Task: estimate the HSEsol result for MnSrCs₂I₅Br (space group I4mm).
Answer: calculated band gap 3.88 eV

Task: estimate the HSE06 result for MgSnBi2 (space group I-42d).
Answer: calculated band gap 0.00 eV

Q: What does HSE12s give for In₄AsP₃ (space group Cm) (constrained to the In₄SbP₃ lattice)?
A: The calculated band gap is 0.84 eV.

Q: What does HISS give for Ca3Al2Te6 (space group R3)?
A: The calculated band gap is 1.68 eV.

Task: estimate the r2SCAN result for Al₂In₃P₄Sb (space group R3m) ((0001) plane strained biaxially by +4.5%, remaining dimensions unchanged).
Answer: calculated band gap 0.00 eV

Q: What does HSE06+D3(BJ) give for SnInSe₃ (space group P3̄1m)?
A: The calculated band gap is 0.73 eV.

Task: estimate the HSE06 result for Zn₃S₂Te (space group I4̄m2).
Answer: calculated band gap 2.18 eV

Q: What does mBJ give for ZrBaAs₂O₈ (space group C2/m) (constrained to the BaTiAs₂O₈ lattice)?
A: The calculated band gap is 5.30 eV.

Task: estimate the mBJ result for Zn₂MgSSe₂ (space group Imm2).
Answer: calculated band gap 3.26 eV

Task: estimate the HSE06 result for Pb₄ZrHf (space group P1̄).
Answer: calculated band gap 0.00 eV

Task: estimate the HSE06 result for cobalt metaphosphate (CoP₂O₆) (space group P3̄1m) (remark: not the ground state).
Answer: calculated band gap 4.82 eV

Q: What does PBEsol give for Ni3PtN (space group Pm-3m)?
A: The calculated band gap is 0.00 eV.

Q: What does rev-vdW-DF2 give for Rh₂Re (space group Immm)?
A: The calculated band gap is 0.00 eV.

Task: estimate the MGGAC result for CaC2 (space group P42/mnm).
Answer: calculated band gap 2.55 eV

Task: estimate the HISS result for MoV₅ (space group P3̄m1) ((0001) plane strained biaxially by +2.4%, remaining dimensions unchanged) (remark: doubtful: it relaxed to a cell whose proportions differ from the given one's by over 8%).
Answer: calculated band gap 0.00 eV

Task: estimate the DD-r2SCANH result for Mg2PN3 (space group Cmc21) (+2% biaxial strain in the (100) plane, other dimensions held).
Answer: calculated band gap 5.75 eV
Experiment gives unstrained Mg2PN3 (Cmc21) a band gap of 5.3 eV (powder, N K-edge X-ray emission and absorption spectroscopy).

Q: What does PBEsol give for copper(I) perrhenate (CuReO₄) (space group I4̄)?
A: The calculated band gap is 1.87 eV.

Q: What does AM05 give for ZrTa₅C₃ (space group P3m1)?
A: The calculated band gap is 0.00 eV.

Q: What does TM give for GaAl2P2Sb (space group I-4m2) (at 1 GPa)?
A: The calculated band gap is 0.92 eV.

Task: estimate the HSE06 result for Sc₃As₂Bi (space group P3̄m1).
Answer: calculated band gap 0.00 eV

Task: estimate the HSE06 result for Al₅Ir₃ (space group P2/m).
Answer: calculated band gap 0.00 eV

Q: What does HSE06 give for AlNaS₂ (space group C2) (constrained to the NaAlSe₂ lattice)?
A: The calculated band gap is 4.09 eV.

Q: What does rVV10 give for SnTiZrSe₆ (space group P3m1) (+1.5% axial strain along [0001] at fixed cross-section) (remark: doubtful: the gap is so narrow that the bands may be crossed or inverted)?
A: The calculated band gap is 0.03 eV.

Task: estimate the r2SCAN+SOC result for Ga₂Se₂Te (space group R3̄m) (constrained to the Sb₂Se₂Te lattice).
Answer: calculated band gap 0.00 eV

Task: estimate the DSH result for lithium orthotantalate (Li₃TaO₄) (space group C2/m) ((001) biaxial strain, ε = -1%).
Answer: calculated band gap 5.42 eV
Measurements on unstrained Li3TaO4 (alloy, Fm-3m) find a band gap of 4.65 eV.

Task: estimate the TASK result for calcia (CaO) (space group P4₂/mnm).
Answer: calculated band gap 5.38 eV
In experiments on CaO (rocksalt, Fm-3m), the band gap is 6.9 eV.

Q: What does HSE06+D3(BJ) give for Ga₅In₃Se₅S₃ (space group P3m1) ((0001) biaxial strain, ε = -0.75%)?
A: The calculated band gap is 1.78 eV.

Task: estimate the HSE12s result for Na4Li2PSb (space group Amm2).
Answer: calculated band gap 1.24 eV

Task: estimate the HSE06 result for Al₃PAs₂ (space group P3m1).
Answer: calculated band gap 2.06 eV

Q: What does vdW-DF2 give for Mo₂TaTi (space group F4̄3m)?
A: The calculated band gap is 0.00 eV.

Q: What does AM05 give for A15 V3Si (space group Pm-3n) (-3% uniaxial strain along [110])?
A: The calculated band gap is 0.00 eV.
Experimentally, unstrained V3Si (Pm-3n) has a band gap of 0 eV (a metal, no gap).

Q: What does HSE06 give for β-zirconium molybdate (-2.25% axial strain along [001] at fixed cross-section)?
A: The calculated band gap is 4.38 eV.